Computed values

According to r2SCAN+DMFT at 600 K with a fixed double counting, paramagnetic, MnNiAl<sub>2</sub> (No. 123) (double counting: fixed, kelvin: 600) has a paramagnet's gap by DMFT of 0.0 eV and a largest instantaneous local moment along one axis by DMFT of 2.75 μB.
At the r2SCAN level, the (011) facet of ZrVCo (No. 38) shows a surface energy of 2.26 J/m².
According to r2SCAN, anti-Ruddlesden-Popper Sr4Sb2O (I4/mmm) has a volume of 30.6 Å³ per atom.
At the r2SCAN level, Sr2AlSbO6 (Fm-3m) shows a calculated band gap of 3.14 eV.
According to r2SCAN, from the Fermi surface, Ho<sub>2</sub>Rh<sub>3</sub>In (No. 166) has a mean plasma frequency of 3.86 eV.
At the r2SCAN level, Rb<sub>2</sub>InGe<sub>4</sub>As<sub>7</sub> (No. 38) shows a volume of 28.5 Å³ per atom.
According to r2SCAN+rVV10, Tl<sub>2</sub>S<sub>3</sub> (No. 166) has an exfoliation energy of 21.4 meV/Å².
At the r2SCAN level, V<sub>Zn</sub> (q = 0) in tetragonal ZnP<sub>2</sub> shows a change of the net moment by a vacancy of 2 μB.
According to r2SCAN+rVV10, Ba<sub>3</sub>Hf<sub>2</sub>O<sub>7</sub> (No. 139) has a formation energy of -3.61 eV per atom.
At the r2SCAN+U level, V<sub>Ni</sub> (q = 0) in double perovskite Sr<sub>2</sub>NiWO<sub>6</sub> (No. 87) shows a change of the net moment by a vacancy of 0.00 μB.
According to r2SCAN+rVV10, hexagonal FeInO<sub>3</sub> has a volume of 11.6 Å³ per atom. As measured, it has a volume of 11.67 Å³/atom (296 K, diffraction).
At the r2SCAN level, Ba<sub>2</sub>Mg<sub>6</sub>Si<sub>3</sub> (No. 12) shows a density of 2.71 g/cm³, an energy above competing phases of 179 meV/atom, a cohesive energy of 2.72 eV/atom and a states at Fermi level of 0.28 per eV per atom.
According to HSE06, BaO<sub>3</sub> (No. 41) has a calculated band gap of 4.60 eV.
At the r2SCAN level, the (001) facet of HfTa<sub>2</sub>N<sub>4</sub> (No. 63) shows a work function of 3.69 eV.
At the HSE06 level, AgMgGaSe<sub>3</sub> (No. 20) shows a formation energy of -0.85 eV per atom.
At the HSE06 level, monoclinic double perovskite Sr<sub>2</sub>ScNbO<sub>6</sub> shows a calculated band gap of 4.58 eV.
At the HSE06 (on a learned potential's structures, which DFT didn't relax again where its forces were small, with any size correction from that potential's own relaxations, and in HSE06's lattice) level, BiNb<sub>3</sub>O<sub>9</sub> (No. 11) shows a migration barrier for interstitial Cu along the easiest path, by HSE06 of 0.922 eV.
At the HSE06 level, PbLa<sub>7</sub>Y<sub>24</sub>O<sub>48</sub> (No. 148) shows a calculated band gap of 1.09 eV.
According to r2SCAN+rVV10, Cu<sub>2</sub>HfTe<sub>3</sub> (No. 12) has a formation energy of -0.55 eV per atom.
According to a hydrogen-like model (on r2SCAN+rVV10's band mass), S<sub>P</sub> in Cd<sub>2</sub>Ge<sub>2</sub>As<sub>3</sub>P (No. 5) (remark: a hydrogen-like estimate) has a defect's donor level by HSE06, below the conduction-band bottom of 0.00 eV and a defect's deepest level by HSE06, from the nearer band edge of 0.00 eV.
At the r2SCAN level, Gd<sub>2</sub>Ni<sub>3</sub> (No. 64) shows a density of 9.30 g/cm³, an energy above competing phases of 6 meV/atom, a cohesive energy of 4.72 eV/atom and a states at Fermi level of 0.67 per eV per atom.
According to r2SCAN, KNi<sub>4</sub>Sb<sub>2</sub> (No. 166) has a net magnetic moment of 0.00 μB per atom.
At the the study of a defect (r2SCAN+rVV10, against HSE06's band edges) level, Li<sub>i</sub> in In<sub>7</sub>AlSb<sub>8</sub> (No. 216) shows a defect's formation energy in mid-gap, under the growth that favours it of 0.07 eV and an interstitial's formation energy in mid-gap, from its element of -0.80 eV.
At the HSE06 level, BaBi<sub>2</sub>Ta<sub>2</sub>O<sub>9</sub> (No. 42) shows a volume of 14.4 Å³ per atom. Measurements on BaBi2Ta2O9 (I4/mmm) find a volume of 14.09 Å³/atom (diffraction).